Computed values

P5Cl2 (R-3m, no. 166) was studied in MACE-MPA-0 (machine-learned potential) (remark: doubtful: it includes the strain energy of another functional's geometry), where its ΔE_f equals 0.13 eV per atom. Sn3CdS4 (P4mm, no. 99) was studied in rev-vdW-DF2, where its ΔE_f equals -0.41 eV per atom. olivine-type SnMg2S4 (-1.2% [010] uniaxial strain) was studied in DFT (PBE), where its unit cell dimension a equals 13.16 Å, its unit-cell edge length b equals 7.503 Å, its unit-cell edge length c equals 6.279 Å, its mass per unit volume equals 3.167 g/cm³, its average nearest-neighbor distance equals 2.455 Å and its minimum first-shell coordination distance d_min of Sn equals 2.389 Å. Experiment gives SnMg2S4 (Pnma) a = 12.967, b = 7.511, c = 6.226 Å (single crystal, 296 K, single-crystal X-ray diffraction, on the paper's own axes). Experiment gives unstrained SnMg2S4 (orthorhombic, Pnma) a density of 3.237 g/cm³ (single crystal, calculated from X-ray cell). Within rSCAN, Mn (Im-3m) is found to have a magnetic moment of 1.23 Bohr magnetons per atom.